{"compound": "AlTlPAs", "space_group": "P3m1", "system": "(11-20) slab, 6.2 Å thick layer", "method": "PBEsol", "mean distance to the nearest neighbour [Å]": 2.429, "distance between the film's outermost nuclei [Å]": 4.649, "shortest distance between two atoms [Å]": 2.321}
{"compound": "Sn7Si", "space_group": "P-43m", "system": "neutral Sn-on-Si antisite, 32-atom cell, Sn-rich", "method": "SevenNet-0+D3(BJ) (machine-learned potential)", "formation energy [eV]": 0.0}
{"compound": "theta-aluminium oxide", "system": "neutral oxygen vacancy defect (site 3 of 3), 30-atom host supercell, Al-rich regime", "method": "PET-OMat-S (machine-learned potential)", "formation energy [eV]": 1.7}
{"compound": "Al6P3SbAs2", "space_group": "Pm", "method": "TPSS", "remark": "doubtful: it includes the strain energy of another functional's geometry", "formation energy [eV per atom]": -0.5}
{"compound": "ordered Na0.75Li0.25S", "space_group": "P-6m2", "method": "PBE+D3(BJ)", "remark": "doubtful: it includes the strain energy of another functional's geometry", "formation energy [eV per atom]": -1.0}
{"compound": "AlTi3C", "space_group": "R-3m", "system": "boron substituting for carbon, 1 out of 7", "method": "r2SCAN+D3(BJ)-ATM", "density of states within about 0.4 eV of the Fermi level [states/eV per atom]": 0.604}
{"compound": "MgKAs", "space_group": "P6_3mc", "system": "(11-20) slab, 4.5 Å thick layer", "method": "revPBE+D3", "remark": "doubtful: it includes the strain energy of another functional's geometry", "surface energy [J/m²]": 0.6}
{"compound": "Sb2S3", "space_group": "Pnma", "system": "sheet, 1 layer", "method": "HSE06@PBE", "electron affinity [eV]": 4.0}
{"compound": "W2Mo", "space_group": "Fmmm", "system": "(001) surface, 6.7 Å film", "method": "r2SCAN", "density of states within about 0.2 eV of the Fermi level [states/eV per atom]": 0.793}
{"compound": "AgRbF3", "space_group": "I4/mcm", "method": "PET-MAD-S 1.6 (machine-learned potential)", "remark": "doubtful", "volume [Å³ per atom]": 17, "expt.": "volume = 16.94 Å³/atom (diffraction)"}
{"compound": "beta-SbO2", "space_group": "C2/c", "system": "(001) surface, 6.5 Å film", "method": "PBEsol", "work function [eV]": 5.1}
{"compound": "MoW2Si6", "space_group": "C222", "system": "(001) slab, 13.2 Å thick layer", "method": "PBEsol", "surface energy [J/m²]": 2.3}
{"compound": "Ga4TeSeS2", "space_group": "P3m1", "method": "PBE+D3(BJ)", "lattice constant a [Å]": 3.781, "lattice constant c [Å]": 15.74}
{"compound": "RbBS3", "space_group": "P2_1/c", "method": "LDA", "mean electron effective mass [electron masses]": 1.56}
{"compound": "NiPtW", "space_group": "Imm2", "method": "PBEsol", "volume [Å³ per atom]": 14}
{"compound": "MgGeSi2O6", "space_group": "R3", "system": "sheet, 1 layer", "method": "LDA", "remark": "doubtful", "electron affinity [eV]": 1.1}